DFT results

Crystal & Space group & Theory & V/N [A^3/atom] & lab value \\
\hline
AlSbTe & Cmc2$_{1}$, no. 36 & r2SCANh & 35.4 & - \\
PtRb$_{2}$Te$_{2}$ & Immm, no. 71 & PBE & 36.4 & - \\
Ca$_{2}$Si$_{3}$Zn & Fmmm, no. 69 & r2SCAN & 20.7 & - \\
La$_{9}$Ni & P-6m2, no. 187 & PBE & 34.9 & - \\
K$_{2}$MnO$_{4}$ & C2/m, no. 12 & r2SCAN+U+rVV10 & 16.1 & K2MnO4 (Pnma): volume = 16.65 Å³/atom (diffraction) \\
BrLuS & Pmmn, no. 59 & optB86b-vdW & 27.6 & - \\
Na2CuTaSe4 & Pma2 & HSE06 & 36.3 & - \\
FNbNiO$_{3}$ & Cc, no. 9 & r2SCAN+U & 11.4 & - \\